First-principles data

DFT (PBE) gives rhombohedral Be4OF6 in R3, No. 146 a volume per atom of 10 Å3/atom.
r2SCAN meta-GGA gives cubic potassium hexafluoroprotactinate(V) in Fm-3m, No. 225 a volume per atom of 27 Å3/atom.
r2SCAN meta-GGA gives alpha-Eu2GeS4 a volume per atom of 26 Å3/atom. Measurements on Eu2GeS4 (P21/m) find a volume of 24.56 Å³/atom (diffraction).
r2SCANh predicts that orthorhombic vanadium(III) oxyfluoride in Pna21, No. 33 has a volume per atom of 11 Å3/atom.
r2SCAN+rVV10 gives monoclinic BaGeS3 in P21/c, No. 14 a volume per atom of 26 Å3/atom.
rev-vdW-DF2 gives LuTe3 in Cmcm a volume per atom of 29 Å3/atom.
r2SCAN+U predicts that K3AgCrO5 in Cmcm has a volume per atom of 19 Å3/atom.
r2SCAN meta-GGA gives ZrTaOs2Ir2 in P4/mmm a volume per atom of 16 Å3/atom.
r2SCAN0 gives trigonal NaGa3O2F6 in P-3m1, No. 164 a volume per atom of 12 Å3/atom.
DFT (PBE) gives Fe3Cr2O7F7 in Cm a volume per atom of 22 Å3/atom.
r2SCAN+rVV10 predicts that Cs3Sb2I9 in P-3m1 has a volume per atom of 45 Å3/atom. When it is measured, the volume is 45.73 Å³/atom (diffraction).
r2SCAN+D4 gives monoclinic N2S3O in P21, No. 4 a volume per atom of 19 Å3/atom.